First-principles data

Formula; Space group; Method; Theoretical VBM–CBM gap [eV]; experimental value
C11H14Cl2N2Sn; P-1; HSE06; 3.6; -
Mn2BaSb2; I4/mmm; GW (G₀W₀@r2SCAN); 0.6; band gap = 0.41 eV (tetragonal ThCr2Si2-type, four-probe electrical resistivity)
Ag3LuCl6; R-3; r2SCAN+rVV10; 3.3; -
BaAs2Te4; Fdd2; HSE06; 0.8; -
Rb2NbI2Cl4; Fmmm; HSE06; 1.4; -
TiSrSi2O7; Cmcm; HSE06; 5.8; -
PdH2S4O14; P21/c; r2SCAN+rVV10; 1.9; -
CrRaS3; P63/mmc; HSE06; 0.0; -
Hf3Ba2S8; C2/m; HSE06; 2.6; -
AuUP2O8; C2/m; HSE06; 2.5; -
Ce4N2S3; C2/m; r2SCAN; 0.0; -
CaNa2F4; I41/amd; HSE06; 8.9; -
Sc2BiBa3O9; P-3m1; HSE06; 0.0; -
EuCuScTe3; Cmcm; HSE06; 0.7; -
Fe2AlB2; P4/mbm; r2SCAN; 0.0; Fe2AlB2 (Cmmm): band gap = 0 eV (metallic, no gap)
CuPd6Co; C2/m; HSE06; 0.0; -
K2PbMnI6; R-3; r2SCAN+U+rVV10; 2.8; -
C12H9Cl2CuN3S; Cc; HSE06; 1.9; -
PtNaRbCl6; P312; HSE06; 3.6; -
Zn4ScY; Immm; r2SCAN; 0.0; -
K2SiS3; C2/m; HSE06; 3.8; -
Np2LaTl3Se6; C2/m; HSE06; 1.8; -
NiBaNa2H8; P-3m1; HSE06; 1.7; -
AgY2LiSe4; P2/m; HSE06; 2.4; -